Calculations on the (010) surface of Ga3AsTeSe2 (space group Cm) with r²SCAN+rVV10 yield a surface energy σ of 0.5 J/m².
Calculations on Sc7Pd2Te2 (space group Imm2) with r2SCAN meta-GGA (remark: the magnetic order is undecided) yield a largest local moment of 0.10 Bohr magnetons, a spontaneous magnetization of 0.04 T, an absolute DOS spin polarization at E_F of 3 % and a min(E_non-FM) − E_FM of 1 meV per magnetic atom.
Calculations on half-Heusler ZrIrAs (space group F-43m) with HSE06 hybrid DFT yield a calculated bandgap energy of 1.1 eV.
Calculations on the (105) surface of Ir2InB2 (space group I4/mmm) with r2SCAN meta-GGA yield a surface energy σ of 1.4 J/m².
With the study of adsorption in HSE06 (starting from r²SCAN's structures), we obtain for the (001) surface of CsRh2As2 (space group I4/mmm) a HSE06-calculated hydrogen adsorption energy ΔE_H of 0.71 eV, a ΔE_ads(CO) at the HSE06 level of -0.225 eV and a ΔE_ads(H) − ΔE_ads(CO) (HSE06) of 0.93 eV.
With r²SCAN+rVV10, we obtain for Sr2SeS (space group R-3m) a volume per atom of 29 A^3/atom.
With r2SCAN meta-GGA, we obtain for spinel MgRh2O4 a formation energy per atom of -1.5 eV atom⁻¹.
Calculations on orthorhombic MgGeN2 (start: r²SCAN) with G0W0@r²SCAN yield a minimum over k of E_c(k) − E_v(k) in r2SCAN-based G0W0 of 4.67 eV and a G₀W₀/r²SCAN gap difference E_g(direct) − E_g(fundamental) of 0.00 eV. When MgGeN2 (Pna21) is measured, the band gap is 4.28 eV (film, optical transmittance).
With r²SCAN+D4, we obtain for the (210) surface of Ho3AlC3 (space group Pmma) a surface energy σ of 1.2 J/m².
With r2SCAN meta-GGA, we obtain for KHo2CuSe4 (space group Cmcm) (remark: 4f moments left out) a magnetic moment of 0.0 Bohr magnetons per atom.
Calculations on interstitial F in Ti3N2 (space group R-3c) with r2SCAN meta-GGA yield a binding energy for single-F insertion of 2.90 eV, a volume occupied by a single inserted F atom of 4.1 Å³ and a Δμ_tot of the cell upon incorporation of a single F atom of 0.00 Bohr magnetons.
Calculations on Li11Nb12O36 (space group P1) with r2SCAN meta-GGA yield a volume per atom of 11 A^3/atom.
Calculations on Mg2CdZn2Te5 (space group C2) with r²SCAN+rVV10 yield a volume per atom of 31 A^3/atom.
With r²SCAN+rVV10, we obtain for LaCuI (space group C2/m) an exfoliation energy per unit area of 14.1 meV Å⁻².
With r2SCAN meta-GGA, we obtain for the (101) surface of LuPd2Ge (space group Pnma) (remark: on (101), S next to Lu, H to Pd) a r2SCAN H2S* dissociation barrier of 0.02 eV and a r2SCAN TS energy for H2S dissociation relative to the gas-phase molecule and clean surface of -0.902 eV.
With a calculation of Ce³⁺'s light (r²SCAN+U ΔSCF and a learned potential's force constants), we obtain for LiYSiO4 (space group P2_1/c) a bandwidth of each component of the Ce³⁺ emission doublet at 300 K of 325 meV.
Calculations on AgHg2InTe4 (space group I-42m) with HSE06 hybrid DFT yield a calculated bandgap energy of 0.5 eV.
Calculations on Zr5Pb3Si (space group P6_3/mcm) with r2SCAN meta-GGA yield a modulus of rigidity (G) of 71 GPa and a Young's modulus of elasticity of 176 GPa.
With r2SCAN meta-GGA, we obtain for the (001) surface of FeNi2 (space group I4_1/amd) a surface energy σ of 2.4 J/m².
Calculations on the (001) surface of YIr2Si2 (space group I4/mmm) with r2SCAN meta-GGA yield a surface energy σ of 1.7 J/m².
Calculations on Zr2MoN2 (space group P4/nmm) with r2SCAN meta-GGA yield a ρ of 7.88 g cm⁻³, an E_compound − E_competing phases of 2 meV per atom, a cohesive energy per atom of 6.88 eV atom⁻¹ and a density of states at the Fermi level of 0.22 per eV per atom.
Calculations on Gd3YO6 (space group Ia-3) with r2SCAN meta-GGA yield a modulus of rigidity (G) of 60 GPa and a Young's modulus of elasticity of 158 GPa.
Calculations on the (10-11) surface of ZrGe2O6 (space group P-31m) with r2SCAN meta-GGA yield an E_vac − E_VBM of 7.4 eV.
With r2SCAN meta-GGA, we obtain for Ta16CdC8As7 (space group P-6m2) a B_0 of 227 GPa.
Calculations on K4CdAs2 (space group R-3m) with r2SCAN meta-GGA yield a volume per atom of 38 A^3/atom. When it is measured, the volume is 38.42 Å³/atom (diffraction).
Calculations on MnCuAs (space group Pnma) with HSE06 hybrid DFT yield a calculated bandgap energy of 0.4 eV.
Calculations on Ca2Pd2Bi (space group Immm) with r2SCAN meta-GGA yield a volume per atom of 23 A^3/atom.
Calculations on L12 Pt3Al (treated as non-magnetic) with r2SCAN meta-GGA yield a volume per atom of 15 A^3/atom.
With r²SCAN+rVV10, we obtain for Cu2ZnSiSe4 (space group I-4) a formation energy per atom of -0.5 eV atom⁻¹.
With r²SCAN+rVV10, we obtain for TiSnO4 (space group Cmmm) a volume per atom of 11 A^3/atom.
Calculations on Sr2AgScO4 (space group P4/mmm) with HSE06 hybrid DFT yield a calculated lowest direct bandgap of 3.23 eV.
Calculations on La4PtSe3 (space group Cmmm) with r²SCAN+rVV10 yield a ρ of 7.26 g cm⁻³, an E_compound − E_competing phases of 26 meV per atom, a cohesive energy per atom of 5.88 eV atom⁻¹ and a density of states at the Fermi level of 0.59 per eV per atom.